low quartz (SiO2)
functional: GGA-PBE
length of lattice vector a: 5.029 Å
lattice constant c: 5.518 Å
density: 2.476 g/cm3
average nearest-neighbor distance ⟨d_NN⟩: 1.626 Å
minimum first-shell distance around O: 1.626 Å
longest O–X distance (X = first-shell neighbor): 1.628 Å
lab value: a = 4.91, c = 5.41 Å (α-quartz), density 2.65 g/cm³ (β-quartz (low-temperature form, trigonal), 293 K)

trigonal C2 K2 Pt1 (space group No. 164), +2% uniaxial strain along [11-20]
functional: r²SCAN
length of lattice vector a: 5.121 Å
lattice constant c: 5.196 Å
density: 4.123 g/cm3
average nearest-neighbor distance ⟨d_NN⟩: 2.095 Å
minimum first-shell distance around K: 2.989 Å
longest K–X distance (X = first-shell neighbor): 3.042 Å
lab value: unstrained C2 K2 Pt1 (P-3m1): a = 5.123 Å (298 K, neutron powder diffraction)

orthorhombic N2 V1 W1 (space group No. 44), +2.4% uniaxial strain along [001]
functional: GGA-PBE
length of lattice vector a: 2.816 Å
lattice constant b: 5.500 Å
lattice constant c: 4.997 Å
density: 11.28 g/cm3
average nearest-neighbor distance ⟨d_NN⟩: 2.137 Å
minimum first-shell distance around V: 2.144 Å

SnGeSb4Te8 (space group P2/m), -1.5% uniaxial strain along [100]
functional: rev-vdW-DF2
length of lattice vector a: 7.408 Å
lattice constant b: 4.341 Å
lattice constant c: 14.06 Å
density: 6.349 g/cm3
average nearest-neighbor distance ⟨d_NN⟩: 3.024 Å
minimum first-shell distance around Sb: 3.011 Å

trigonal C3 Ta2 Ti1 (space group No. 164), -1.5% uniaxial strain along [0001]
functional: GGA-PBEsol
length of lattice vector a: 3.127 Å
lattice constant c: 7.482 Å
density: 11.69 g/cm3
average nearest-neighbor distance ⟨d_NN⟩: 2.188 Å
minimum first-shell distance around C: 2.175 Å
longest C–X distance (X = first-shell neighbor): 2.215 Å

monoclinic Pb1 Se1 Te2 Zn2 (space group No. 8)
functional: r²SCAN
length of lattice vector a: 15.98 Å
lattice constant b: 4.354 Å
lattice constant c: 10.71 Å
density: 6.038 g/cm3
average nearest-neighbor distance ⟨d_NN⟩: 2.637 Å
angle between the a and c axes of the conventional cell: 97.23 °

CaHBO3 (space group P21/c)
functional: GGA-PBE
length of lattice vector a: 3.595 Å
lattice constant b: 9.598 Å
lattice constant c: 8.197 Å
density: 2.524 g/cm3
average nearest-neighbor distance ⟨d_NN⟩: 1.419 Å
angle between the a and c axes of the conventional cell: 111.7 °
lab value: a = 3.567 Å (X-ray diffraction, on the paper's own axes)

orthorhombic Mo1 Ta1 W1 (space group No. 42), +1.6% biaxial strain in the (001) plane
functional: LDA
length of lattice vector a: 3.213 Å
lattice constant b: 4.582 Å
lattice constant c: 13.16 Å
density: 15.79 g/cm3
average nearest-neighbor distance ⟨d_NN⟩: 2.691 Å
minimum first-shell distance around W: 2.667 Å

rhombohedral Cd2 Cl3 Ge2 N3 (space group No. 146)
functional: r²SCAN
length of lattice vector a: 5.657 Å
lattice constant c: 18.13 Å
density: 5.142 g/cm3
average nearest-neighbor distance ⟨d_NN⟩: 2.134 Å

trigonal Mn1 O2 Zn1 (space group No. 156), spins ferromagnetic
functional: GGA-PBEsol
length of lattice vector a: 3.289 Å
lattice constant c: 5.329 Å
density: 5.065 g/cm3
average nearest-neighbor distance ⟨d_NN⟩: 1.993 Å

orthorhombic Al2 Hf1 Ni2 (space group No. 57)
functional: GGA-PBE
length of lattice vector a: 7.618 Å
lattice constant b: 7.312 Å
lattice constant c: 5.165 Å

monoclinic In2 N8 Si3 Zn3 (space group No. 6)
functional: GGA-PBEsol
length of lattice vector a: 5.652 Å
lattice constant b: 3.129 Å
lattice constant c: 10.47 Å
density: 5.587 g/cm3
average nearest-neighbor distance ⟨d_NN⟩: 1.843 Å
angle between the a and c axes of the conventional cell: 92.61 °